First-principles data

| Crystal | Symmetry | System | measured | Theory | Result |
|---|---|---|---|---|---|
| (11-20)-oriented Cd2SeTe surface | P3m1, #156 | 4.4 Å slab | - | PBEsol | ionisation energy 5.72 eV |
| In3Ga3P5As | P1, #1 | - | - | HSE06@PBE | computed Eg 1.20 eV |
| (110)-oriented Cs2SnBr2I4 surface | Imm2, #44 | 6.6 Å slab | Cs2SnBr2I4 (alloy, Fm-3m): band gap = 1.4 eV (film, from diffuse reflectance spectra) | HSE06@PBE | computed Eg 1.59 eV |
| NaTiWO4 | P3m1, #156 | ultrathin sheet, thickness 1 layer | - | PBE+D3(BJ) | E_f -2.06 eV atom⁻¹ |
| Si2CGe | Cm | (010) surface, 6.8 Å film | - | LDA | computed Eg 0.31 eV |
| bismuth | - | (11-20) slab, ≈9 Å thick, Bi → Sn substitution at the outermost Bi sites | - | PBEsol | vacuum work function 4.31 eV |
| (110)-oriented bcc molybdenum surface | - | 11.2 Å slab | work function = 4.95 eV ((110) face) | LDA | vacuum work function 5.09 eV |
| Ge2Si | Cm, #8 | P on the Si site, 1/10 substitution | - | LDA | computed largest energy gap near the Fermi level 0.406 eV; computed HOMO-LUMO gap 0.000 eV |
| Al8Se7S | Pm, #6 | - | - | r2SCAN+D3(BJ) | length of lattice vector a 6.439 angstrom; b lattice parameter 3.718 angstrom; c-axis length 16.50 angstrom |
| Ti4AlSi3 | I4/mmm, #139 | - | - | PBEsol | mean density of states in a window of roughly ±0.4 eV centred on EF 0.625 states/eV per atom |
| BaSrBiSb5 | P4/mmm, #123 | - | - | PBE | E_f -0.49 eV atom⁻¹ |
| (010)-oriented In2GaAs2Sb surface | Imm2, #44 | 19.3 Å slab | - | PBEsol | surface energy γ 0.56 J m-2 |